{"compound": "Rb₂CaBr₄ (100)", "space_group": "C2/m", "system": "12.2 Å slab", "method": "r2SCAN+rVV10+SOC", "remark": "doubtful: it includes the strain energy of another functional's geometry", "surface formation energy [J/m²]": 0.21}
{"compound": "Ba₂OsH₆ (111)", "space_group": "Fm3̄m", "system": "9.2 Å slab", "method": "rVV10", "IP [eV]": 2.71}
{"compound": "Co₂MgSi", "space_group": "Immm", "method": "r2SCAN", "Debye temperature ΘD from the average sound velocity [K]": 635.2}
{"compound": "W₇Mo₅ (100)", "space_group": "C2/m", "system": "20.0 Å slab", "method": "HSE06", "near-Fermi-level density of states (DOS, window half-width ≈ 0.2 eV) [states/eV per atom]": 0.429}
{"compound": "Si₆GeSn₅", "space_group": "Cm", "system": "neutral Si-on-Sn antisite (site 4 of 5), 36 atoms per supercell, pure elements as reference", "method": "vdW-DF3-opt1", "remark": "doubtful: it includes the strain energy of another functional's geometry", "formation energy [eV]": -0.13}
{"compound": "chalcopyrite silver aluminum selenide", "space_group": "I4̄2d", "system": "Ge substituting for Se, substituted fraction x = 1/16", "method": "MS0", "remark": "doubtful: it includes the strain energy of another functional's geometry", "substitution energy [eV]": 2.79}
{"compound": "Hf3STe5", "space_group": "P3m1", "system": "Sb substituting for Te (site 5 of 5), 1 in 20", "method": "HSE06+D3(BJ)", "near-Fermi-level density of states (DOS, window half-width ≈ 0.4 eV) [states/eV per atom]": 0.154}
{"compound": "Al₆NP₃As₂", "space_group": "Pm", "method": "HSE06", "calculated energy band gap [eV]": 0.85}
{"compound": "NdNiSb2", "space_group": "P4/nmm", "system": "(100) surface, 4.3 Å film", "method": "PBEsol+SOC", "magnetization M [μ_B/atom]": 0.83}
{"compound": "V3MoGe8", "space_group": "Immm", "method": "mBEEF", "near-Fermi-level density of states (DOS, window half-width ≈ 0.4 eV) [states/eV per atom]": 0.428}
{"compound": "Ag3Al5", "space_group": "P-4m2", "method": "PBEsol", "near-Fermi-level density of states (DOS, window half-width ≈ 0.4 eV) [states/eV per atom]": 0.367}
{"compound": "Ta4Nb3V", "space_group": "P4/mmm", "system": "neutral Nb vacancy (14-fold site), 32-atom cell, from the pure elements", "method": "PBEsol", "formation energy [eV]": 3.08}
{"compound": "CaBiO2Cl", "space_group": "P21/m", "system": "(001) surface, 14.9 Å film", "method": "r2SCAN", "IP [eV]": 5.07}
{"compound": "CaMg₅Sn₆", "system": "slab model of the (010) surface, ~14 Å thick ({110} of the parent tetragonal lattice), outermost Mg replaced by Li", "method": "WC", "remark": "doubtful", "vacuum work function [eV]": 3.61}
{"compound": "Heusler CeCu₂In", "method": "HSE06", "remark": "doubtful", "degree of spin polarisation around EF [%]": -3.35, "highest spin magnetic moment among all atomic sites [Bohr magnetons]": 0.961, "experiment": "ordered moment 0.4 μB (single crystal, for Ce, neutron scattering)"}
{"compound": "Hf₂CrIn (110)", "space_group": "P4/mmm", "system": "9.2 Å slab", "method": "PET-OMat-S (machine-learned potential)", "surface formation energy [J/m²]": 1.68}
{"compound": "Cs₂PtBi₂", "space_group": "Cmcm", "method": "GW (G₀W₀@r2SCAN)", "calculated energy band gap [eV]": 0.91}
{"compound": "Sr₂Cu₄GeP₃", "space_group": "P4̄m2", "method": "HSE06", "near-Fermi-level density of states (DOS, window half-width ≈ 0.4 eV) [states/eV per atom]": 0.236}
{"compound": "In₁₇BiAs₁₈", "space_group": "R3m", "method": "r2SCAN", "length of lattice vector a [Å]": 13.01, "lattice constant c [Å]": 21.36}
{"compound": "ordered Ge₀.₁₈₇₅Si₀.₈₁₂₅", "space_group": "C2", "method": "r2SCAN", "length of lattice vector a [Å]": 12.26, "b-axis length [Å]": 5.484, "lattice constant c [Å]": 10.96}
{"compound": "SmCuO₂ (112̄0)", "space_group": "R3̄m", "system": "3.6 Å slab", "method": "PBEsol+SOC", "remark": "doubtful", "near-Fermi-level density of states (DOS, window half-width ≈ 0.2 eV) [states/eV per atom]": 1.814}
{"compound": "CuSO4", "space_group": "P21/m", "system": "sheet, 2 layers", "method": "HSE06+D3(BJ)", "remark": "not the ground state; doubtful", "electron effective mass [m₀]": 3.06}
{"compound": "KAs₂", "space_group": "C2/m", "method": "TM", "electron effective mass [m₀]": 0.18}
{"compound": "CaPd2Sn", "system": "(001) film, about 11 Å thick (on the ordered crystal's own axes)", "method": "HSE06", "near-Fermi-level density of states (DOS, window half-width ≈ 0.2 eV) [states/eV per atom]": 0.299}